Simulation summary

Q: What does DFT-r2SCAN give for a (001)-oriented surface of orthorhombic Ta2WSi6 (space group No. 21) (6.5 Å film)?
A: The calculated band gap E_g is 0.00 eV.

Q: What does DFT-HSE06 give for a (100)-oriented surface of tetragonal zirconium silicon sulfide (ZrSiS) (space group No. 129) (16.0 Å film)?
A: The calculated band gap E_g is 0.00 eV.
Measurements on bulk ZrSiS (tetragonal layered, P4/nmm) find a band gap of 0 eV (metallic, no gap).

Task: estimate the HSE06+D3(BJ) result for ferroelectric lithium niobate.
Answer: calculated band gap E_g 4.99 eV
When it is measured, the band gap is 4.0 eV (approximate).

Q: What does DFT-r2SCAN give for Zn4TeS2Se (space group Pm)?
A: The calculated band gap E_g is 1.17 eV.